| formula | symmetry | case | theory | remark | result | lab value |
|---|---|---|---|---|---|---|
| tetragonal ordered AlP0.5As0.5 | P-4m2 | 1 GPa | HSE12s | - | calculated E_gap 1.87 eV | - |
| tetragonal CuInSiS4 | I-4 | same cell size and shape as CuInSiSe4 | DFT (PBEsol) | doubtful | average electronic part of the relative permittivity 7.387; isotropically averaged refractive index n(λ → ∞) 2.718 | - |
| orthorhombic ordered Ba2Zn0.5Cd0.5 | Cmmm | -1.5% equibiaxial strain in (001) | r2SCAN meta-GGA | - | first-shell Ba bond distance (max.) 4.210 angstrom; strain component in the direction normal to (001) 0.779 % | - |
| orthorhombic Mg6CuAl | Amm2 | - | PET-OMAD-S (machine-learned potential) | - | volume per atom 19.4 Å^3/atom | - |
| Zn3CdSSe2Te | P1 | - | r2SCAN meta-GGA | - | aggregate compressional wave velocity V_P 4.200 km/s; isotropic aggregate V_S 2.178 km/s; Θ_D (elastic) 249.3 K | - |
| orthorhombic MgScInS4 | Imma | - | r2SCAN meta-GGA | - | ΔH_f -1.57 eV per atom | - |
| rhombohedral ordered Cs1.5Li1.5Bi | R-3m | - | WC | - | electron effective mass m* 0.14 m_0 | - |
| orthorhombic HfAl2 | Cmmm | - | HSE06 hybrid DFT | - | lowest zone-centre optic mode frequency (negative when imaginary) 131.7 cm-1 | - |
| rhombohedral CuNiSn4 | R-3m | - | HISS | - | lowest zone-centre optic mode frequency (negative when imaginary) 67.23 cm-1 | - |
| RhVO4 | I41md | - | HSE06 hybrid DFT | - | calculated E_gap 1.36 eV | - |
| tetragonal Y4Ga2O | I4/mmm | - | DFT-LDA | - | calculated E_gap 0.00 eV | - |
| rhombohedral tungsten disulfide | - | under uniaxial strain of +1.2% in the [1-100] direction | GFN1-xTB (tight binding) | doubtful: it relaxed to a cell whose proportions differ from the given one's by over 8% | volume per atom 17.1 Å^3/atom | unstrained WS2 (R3m): volume 17.74 Å³/atom (diffraction) |